According to HSE06, CaPt₃B [#99] (remark: without LO-TO splitting) has a highest zone-center phonon frequency of 604 cm-1.
According to r²SCAN, CuAl2-type Ta₂Ni (+2% (100) biaxial strain, out-of-plane dimension fixed) has a mean distance to the nearest neighbour of 2.588 Å, a shortest distance from Ta to its first shell of neighbours of 2.647 Å and a longest distance from Ta to its first shell of neighbours of 3.352 Å.
At the PET-OMat-S+D3(BJ) (machine-learned potential) level, skippenite (Bi₂Se₂Te) (biaxial ε∥ = +0.75%, (0001) plane) shows an energy relative to the unstrained cell of 0.696 meV/atom and a mean in-plane stress, positive in tension of 0.464 GPa.
According to r2SCAN+D4+SOC, BiSBr [P21/m] has a volume of 30.6 Å³/atom. As measured, BiSBr (Pnma) has a volume of 26.00 Å³/atom (diffraction).
According to HSE06+D3, H₂HgNCl [#51] (-0.5% [010] uniaxial strain) has a computed smallest direct gap of 3.971 eV.
At the optB88-vdW level, TiNbPd₂ [#123] shows a density of states within about 0.2 eV of the Fermi level of 1.067 states/eV per atom and a mean Fermi velocity of 3.991 10⁵ m/s.
According to MACE-MPA-0 (machine-learned potential), Zr₂Pd₂Ag₂InAl [#115] has a formation energy of -0.47 eV/atom.
According to TM, RuSi [P4/nmm] has a density of states within about 0.4 eV of the Fermi level of 0.542 states/eV per atom.
At the GGA-PBEsol level, LaZnPO [#166] shows an elastic constant C13 of 55.26 GPa, an elastic constant C33 of 176.4 GPa, an elastic constant C44 of 45.75 GPa, a Poisson's ratio (Hill average) of 0.277, a longitudinal speed of sound in a polycrystal of 5.436 km/s and a transverse speed of sound in a polycrystal of 3.021 km/s.
At the PET-OMat-S (machine-learned potential) level, MgYZn₂Ga [#119] shows a lowest optical phonon at the zone centre (negative if imaginary) of 86.31 cm⁻¹.
According to r²SCAN, CuHf₃N₄ [#221] has a volume of 11.2 Å³/atom.
At the r2SCAN-L level, ZrTa2AlC2 [P63mc] shows a density of states within about 0.4 eV of the Fermi level of 0.307 states/eV per atom.